DFT results

Compound & Space group & Functional & Mean atomic volume [Å^3/atom] & experiment \\
\hline
chalcopyrite AgAlSe2 & I-42d & r2SCAN & 24.6 & volume = 23.83 Å³/atom (diffraction) \\
CaMg$_{15}$Ge$_{16}$AsN$_{31}$ & P1 & r2SCAN & 12.2 & - \\
CuNi$_{4}$O$_{5}$ & I4/m & r2SCAN+U & 9.2 & - \\
CuAlCl$_{4}$ & P$\bar{4}$2c & r2SCAN+rVV10 & 23.4 & CuAlCl4 (Pna21): volume = 25.06 Å³/atom (293 K, diffraction) \\
SnH$_{6}$C$_{2}$P$_{2}$O$_{6}$ & P6$_{3}$ & optB86b-vdW & 12.4 & - \\
Ba3Ca2Bi3 & P63/mcm & r2SCAN+rVV10 & 38.9 & - \\
RbVF$_{4}$ & P$\bar{6}$2m & r2SCAN+U & 16.3 & - \\
Y3Ir & Pnma & r2SCAN & 27.2 & - \\